r2SCAN run on chalcopyrite ZnSnAs₂, +1.5% biaxial strain in the (001) plane finished: volume = 25.7 Å³/atom; vs measured: unstrained ZnSnAs2 (I-42d): volume = 25.04 Å³/atom (diffraction)
PBEsol run on Hf₂CrMn₃ (R3̄m) finished: volume = 13.9 Å³/atom
PBEsol run on HgBi2O4 (C2/m) finished: volume = 18.6 Å³/atom
r2SCAN run on Ru₃PtNiAl₅ (P4mm) finished: volume = 13.2 Å³/atom
BEEF-vdW run on Mg3Hg4Se2Te5 (R3m), +0.8% uniaxial strain along [0001] finished: volume = 34.6 Å³/atom
PBEsol run on C40 VSi₂ finished: volume = 12.4 Å³/atom; vs measured: volume = 12.82 Å³/atom (diffraction)
MACE-MPA-0+D3(BJ) (machine-learned potential) run on Mg₂Cd₂S₃Te (R3m) finished: volume = 26.4 Å³/atom
PBEsol run on RhNi₂Cu₂Al₅ (P4mm) finished: volume = 12.5 Å³/atom
r2SCAN run on Li₂CuSbS₄ (Pc), +1% biaxial strain in the (001) plane finished: volume = 21.2 Å³/atom
r2SCAN run on KLaSn₂O₆ (I4̄2m), -2% biaxial strain in the (001) plane finished: volume = 13.0 Å³/atom
PBEsol run on LaAg₃Sb₂ (P3̄m1) finished: volume = 22.7 Å³/atom
PET-OMat-S (machine-learned potential) run on matlockite-type BaFBr (P4/nmm) finished: volume = 26.5 Å³/atom; vs measured: volume = 25.20 Å³/atom (diffraction)
PET-OMat-S (machine-learned potential) run on In₂BiSe (Cmmm) finished: volume = 29.1 Å³/atom
rigid-ion Morse (force field) run on cubic BaZrO3 (Pm-3m), -3% biaxial strain in the (110) plane finished: volume = 14.2 Å³/atom; vs measured: unstrained BaZrO3 (Pm-3m): volume = 14.73 Å³/atom (diffraction)
HSE12s run on Li₂CdSiTe₄ (I4̄2m) finished: volume = 30.3 Å³/atom
r2SCAN run on CuRh2Se4 (Fd-3m) finished: volume = 19.6 Å³/atom